Calculated properties

We ran HSE06 on a neutral Ag-on-Bi antisite defect (site 2 of 2) in PtAgBi2O6 (No. 146) (supercell of 30 atoms) (remark: doubtful: the average over energy may be far from the value at the Fermi level itself, and can even change the other way) and found that its density of states within about 0.4 eV of the Fermi energy is 0.112 states/eV per atom.

When SrO3 (No. 41) is calculated with MACE-MPA-0+D3(BJ) (machine-learned potential), the G_Hill is 19.79 GPa, the modulus of elasticity (Hill average) is 54.09 GPa, the Poisson's ratio (Voigt–Reuss–Hill average) is 0.367, the polycrystalline longitudinal elastic wave velocity vl is 4.914 km s⁻¹, the isotropic aggregate VS is 2.253 km s⁻¹ and the Debye temperature derived from elastic moduli is 310.4 K.

We ran SCAN on CsKAcBiTe4 (P2/m) and found that its hole effective mass (harmonic mean over directions) is 0.559 mₑ.

When the (110) surface plane of ordered CoGa0.8Al0.2 (No. 123) (8.0 Å thick film) is calculated with PBEsol, the mean NN distance is 2.414 Å, the separation of the film's two opposite outermost atomic planes is 6.399 Å and the minimum interatomic distance is 2.366 Å.

When TaNb4Si3 (No. 140) is calculated with r2SCAN, the ΔEf is -0.68 eV/atom.

We ran HISS on a neutral vacancy on the Ti sublattice in a sheet of Ti2MnTe6 (supercell of 27 atoms) (remark: doubtful: this k-mesh is coarse for a metal) and found that its work function Φ is 4.95 eV.

When a neutral Fe vacancy in MgFe2 (Fd-3m) (24-atom cell) is calculated with r2SCAN, the mean outward NN displacement Δr around the defect is -0.019 Å and the largest displacement magnitude among host-lattice atoms is 0.049 Å.

We ran SOGGA on a neutral vacancy on the Ba sublattice (site 1 of 2) in Ba2RhNi (No. 160) (supercell of 28 atoms) and found that its density of states within about 0.4 eV of the Fermi energy is 1.203 states/eV per atom, its degree of spin polarisation around EF is 2.24 %, its net spin magnetisation per cell is 2.105 μ_B and its max. atomic spin moment ms is 0.044 μ_B.

We ran r²SCAN+D3(BJ)-ATM on a substitutional Sc impurity at the W site in WTi2O6 (No. 21) (substitution level 1/4) and found that its density of states within about 0.4 eV of the Fermi energy is 0.182 states/eV per atom, its degree of spin polarisation around EF is 47.56 %, its net spin magnetisation per cell is 5 μ_B and its max. atomic spin moment ms is 0.540 μ_B.

When a neutral vacancy on the Fe sublattice in ZrFeCo4 (No. 216) (24-atom supercell, elemental reference states) is calculated with HSE06 (remark: doubtful: it includes the strain energy of another functional's geometry), the formation energy is 1.97 eV.

When a neutral vacancy on the Te sublattice (site 2 of 7) in Cd2Zn5Te7 (No. 160) (supercell of 42 atoms) is calculated with HSE06, the calculated largest Eg near the Fermi energy is 1.775 eV and the calculated E_LUMO − E_HOMO is 1.775 eV.

We ran PBEsol on a substitutional vanadium impurity at the Cr site in Ag2Cr2O7 (No. 12) (substitution level 1/6) (remark: doubtful) and found that its substitutional energy is -0.96 eV.

We ran r²SCAN+D3(BJ) on β-As2Te3 (R-3m) (remark: doubtful: the k-mesh, or the interpolation on it, may be too coarse) and found that its c-axis length is 30.14 Å. Measurements on As2Te3 (R-3m) find a = 4.047, c = 29.492 Å (300 K, powder diffraction).

We ran r2SCAN on the (001) surface plane of FeAuZn (No. 129) (9.5 Å thick film) and found that its magnetic moment is 0.91 μB/atom.

When ordered Cs0.5Rb0.5NaCuP (No. 6) is calculated with WC, the ΔEf is -0.33 eV/atom.

When a substitutional Zn impurity at the Si site in Hf5Si3 (No. 193) (substitution level 1/12) is calculated with PBEsol, the substitutional energy is 1.70 eV.

We ran PBEsol on Sc5Sb4S (No. 139) and found that its ΔEf is -1.15 eV/atom.

We ran vdW-DF-cx on a substitutional Fe impurity at the Mn site in Na2MnSnO4 (No. 10) (substitution level 1/4) and found that its density of states within about 0.4 eV of the Fermi energy is 0.194 states/eV per atom, its degree of spin polarisation around EF is -1.66 %, its net spin magnetisation per cell is 18.91 μ_B and its max. atomic spin moment ms is 4.483 μ_B.

We ran PET-OMat-S (machine-learned potential) on Y3CoTe (No. 11) and found that its incompressibility is 56 GPa.

We ran HSE06 on the (001) surface of TaV2N (C2/m) (11.2 Å film) (remark: doubtful) and found that its calculated E_gap is 0.00 eV.

We ran optB86b-vdW on fcc Pt and found that its density of states within about 0.4 eV of the Fermi energy is 1.540 states/eV per atom.

When a substitutional Ru impurity at the Sc site in AlB2-type ScB2 (substitution level 1/8) is calculated with TM, the density of states within about 0.4 eV of the Fermi energy is 0.210 states/eV per atom.

When a substitutional Ca impurity at the Sr site in Sr2PdCu3Sn4 (No. 21) (substitution level 1/6) is calculated with vdW-DF2, the density of states within about 0.4 eV of the Fermi energy is 0.446 states/eV per atom.

When a neutral N vacancy (site 2 of 3) in anti-B-sesquioxide-type Mg3N2 (C2/m) (45-atom cell) is calculated with r2SCAN, the mean outward NN displacement Δr around the defect is 0.082 Å and the largest displacement magnitude among host-lattice atoms is 0.214 Å.